Calculated properties

trigonal Zr2Tl2C (P-3m1) was studied in r²SCAN, where its enthalpy of formation equals -0.5 eV/atom. Within HSE, monoclinic In2ThBr6 (C2/c) is found to have a theoretical electronic band gap of 3.5 eV. Within HSE06+D3, orthorhombic Be2Al3As3I4 (C2221) is found to have a volume per atom of 26 Å³/atom. orthorhombic ruthenium diboride was studied in r2SCAN+rVV10, where its enthalpy of formation equals -0.3 eV/atom. Within LDA, CeIr2B2 (I4/mmm) is found to have a highest magnetic moment on any atom of 0.28 μ_B, a magnetic polarization J of 0.05 T and an absolute DOS spin polarization at EF of 50 %. Within HSE, monoclinic CsBa2Br5 (P21/c) is found to have a theoretical electronic band gap of 5.6 eV. Within r²SCAN, configuration 158006 of 2 F and 1 O on Si(001) is found to have an energy difference ΔE with respect to the starting configuration of -2.59 eV. rhombohedral BaSc2Cu7 (R-3m) was studied in r²SCAN, where its net magnetization equals 0.0 μB per atom. In experiments on CoCl2 (rhombohedral, R-3m), the ordered moment is 3 μB (for Co, neutron diffraction). trigonal CoCl2 (cobalt chloride) (P-3m1) was studied in r2SCAN+rVV10, where its highest magnetic moment on any atom equals 2.60 μ_B, its magnetic polarization J equals 0.00 T and its lowest energy among non-FM spin configurations, referenced to FM equals -2 meV per magnetic atom. Measurements on LaSe (Fm-3m) find a formation enthalpy of -405 kJ/mol (cubic, 298 K). rock salt lanthanum monoselenide was studied in r²SCAN, where its enthalpy of formation equals -2.3 eV/atom. PdPtCu (P2/m) was studied in r²SCAN, where its enthalpy of formation equals -0.1 eV/atom. Within r²SCAN, tetragonal La4Ni2ZnSn (I4/mcm) is found to have an enthalpy of formation of -0.4 eV/atom. the Σ7(21-30) grain boundary in titanium with segregated chlorine was studied in our DFT code (PBE), where its GB energy equals 0.312 J/m^2, its solute segregation energy ΔE_seg equals -0.721 eV per solute, its segregation energy E_seg of the most weakly bound solute atom equals -0.721 eV and its GB expansion δz equals 0.596 angstrom. Within VASP (RPBE), the Pd overlayer on Ru(0001) is found to have an εd of -2.08 eV, a lowest exchange energy Eex with the second layer of 1.00 eV, a signed deviation of OH from the scaling relation of -0.06 eV, an oxygen reduction overpotential of 0.789 V and a HER overpotential η_HER of 0.01 V. cubic Ca6InAsO2 (Fm-3m) was studied in r²SCAN, where its volume per atom equals 22 Å³/atom. Experimentally, K2PtF6 (P-3m1) has a formation enthalpy of -2055 kJ/mol (at 298 K, by solution calorimetry). Within r2SCAN+rVV10, trigonal K2PtF6 (potassium hexafluoroplatinate(IV)) (P-3m1) is found to have an enthalpy of formation of -2.4 eV/atom.